Computed values

The (11-20) surface of K4ZnAs2 [R-3m] (8.5 Å film) was studied in r2SCAN, where its calculated minimum direct band gap equals 0.596 eV.
Within HSE06@PBE, the (010) surface of HfZrO4 [P21/m] (5.4 Å film) is found to have a calculated minimum direct band gap of 5.000 eV.
Within PBEsol, ordered Mg0.5Cd0.5S0.5Se0.5 [P3m1] is found to have a calculated minimum direct band gap of 1.623 eV.
A (11-20)-oriented surface of ordered AlP0.6As0.4 [R3m] (t_film = 3.9 Å) was studied in HSEsol, where its calculated minimum direct band gap equals 2.898 eV.
A (11-20)-oriented surface of ordered CdSe0.5Te0.5 [R3m] (t_film = 6.7 Å) was studied in HSE06@PBE, where its calculated minimum direct band gap equals 2.165 eV.
Within PBE+D3(BJ), tellurium-I (remark: doubtful: the gap is so narrow that the bands may be crossed or inverted) is found to have a calculated minimum direct band gap of 0.163 eV. As measured, Te (P3121) has a band gap of 0.33 eV.
A (110)-oriented surface of Ag3KSe2 [C2/m] (t_film = 4.2 Å) was studied in SCAN, where its calculated minimum direct band gap equals 2.519 eV.
Within HSE06+D3(BJ), a (11-20)-oriented surface of Cd2S3Zn [P3m1] (t_film = 4.1 Å) is found to have a calculated minimum direct band gap of 3.305 eV.
A (010)-oriented surface of AlAs3Ga2 [Imm2] (t_film = 12.1 Å) was studied in HSE06@PBE, where its calculated minimum direct band gap equals 2.051 eV.
A (010)-oriented surface of monoclinic ClKO3 (t_film = 11.2 Å) was studied in HSE06@PBE, where its calculated minimum direct band gap equals 6.973 eV. Measurements on bulk ClKO3 (P21/m) find a band gap of 8.0 eV (reflection and photoemission yield spectra).
Within PBE, a (010)-oriented surface of C4CaMg [Cm] (t_film = 3.7 Å) is found to have a calculated minimum direct band gap of 3.300 eV.
The (100) surface of GaAlAs2 [Pmn21] (6.1 Å film) was studied in LDA, where its calculated minimum direct band gap equals 1.286 eV.
A nanosheet of SSeZr [P3m1] (thickness 1 layer) was studied in PBE+D3(BJ), where its calculated minimum direct band gap equals 1.240 eV.
The (010) surface of Sc2In3AlN6 [C2/m] (14.4 Å film) was studied in HSE06, where its calculated minimum direct band gap equals 1.238 eV.
Within WC, a (010)-oriented surface of Si5Sn [Imm2] (5.9 Å thick hydrogen-passivated film) is found to have a calculated minimum direct band gap of 1.138 eV.
A (110)-oriented surface of stishovite (silica) [P4_2/mnm] (t_film = 14.8 Å) was studied in HSE06@PBE, where its calculated minimum direct band gap equals 5.900 eV. When bulk SiO2 (P42/mnm) is measured, the optical gap is 8.75 eV (single crystal, 290 K, optical absorption threshold).
Within HSE06, a nanosheet of ε-indium monoselenide (3 monolayers) is found to have a calculated minimum direct band gap of 1.535 eV. Experiment gives InSe (P-6m2) an optical gap of 1.9 eV (film, 2 layers, 300 K, photoluminescence).
The (110) surface of zinc-blende CdSe [F-43m] (6.5 Å film) was studied in PBE0@PBE, where its calculated minimum direct band gap equals 3.028 eV. When bulk CdSe (sphalerite, F-43m) is measured, the band gap is 1.7 eV (300 K, direct).
The (110) surface of zinc-blende ScN [F-43m] (5.1 Å film) was studied in PBE, where its calculated minimum direct band gap equals 1.460 eV. Measurements on bulk ScN (rock-salt, Fm-3m) find a smallest direct gap of 2.1 eV.
Within HSE06@PBE, the (11-20) surface of ferroelectric LiNbO3 [R3c] (10.4 Å film) is found to have a calculated minimum direct band gap of 5.036 eV. Experimentally, bulk LiNbO3 (R3c) has a smallest direct gap of 4.12 eV (optical absorption).
In2AlP3 [Imm2] was studied in PW91, where its calculated minimum direct band gap equals 1.378 eV.
The (11-20) surface of SrZn2Sb2 [P-3m1] (4.5 Å film) was studied in r2SCAN, where its calculated minimum direct band gap equals 1.767 eV. When bulk SrZn2Sb2 (P-3m1) is measured, the band gap is 0.27 eV (polycrystal, thermal gap from the Seebeck maximum).
Within HSE06@PBE, a (110) surface slab of ordered Ga0.5Al0.5N (approximately 10 Å thick, {100} in cubic notation) is found to have a calculated minimum direct band gap of 2.545 eV.
ordered Mg0.5Zn0.5Se [R3m] was studied in PBE0@PBE, where its calculated minimum direct band gap equals 3.345 eV.
A (11-20)-oriented surface of ZnSiN2 (zinc silicon nitride) [R3m] (t_film = 7.6 Å) was studied in HSE06@PBE, where its calculated minimum direct band gap equals 2.577 eV.
A nanosheet of ordered Sn0.5Ge0.5S [Pmc2_1] (2 monolayers) was studied in HSE06@PBE, where its calculated minimum direct band gap equals 2.011 eV.
ilmenite-type magnesium metastannate was studied in HSE06, where its calculated minimum direct band gap equals 4.361 eV.
Within r2SCAN, ordered AlP0.5As0.5 [R3m] is found to have a calculated minimum direct band gap of 2.623 eV.
1T-tin disulfide was studied in PBE, where its calculated minimum direct band gap equals 1.702 eV. Experiment gives SnS2 (P-3m1) a smallest direct gap of 2.88 eV (optical measurement).
Within PBEsol, hexagonal diamond silicon is found to have a calculated minimum direct band gap of 0.904 eV. As measured, Si (phase not stated) has a smallest direct gap of 3.4 eV (4 K).
Within LDA, ordered GaP0.4As0.6 [Imm2] is found to have a calculated minimum direct band gap of 0.839 eV. Measurements on GaP0.4As0.6 (alloy, F-43m) find a band gap of 1.91 eV (300 K).
Within PBE0@PBE, A-type lanthanum oxide (remark: doubtful) is found to have a calculated minimum direct band gap of 6.654 eV. When La2O3 (C-form, Ia-3) is measured, the optical gap is 5.6 eV (film, onset of strong absorption, UV absorption edge).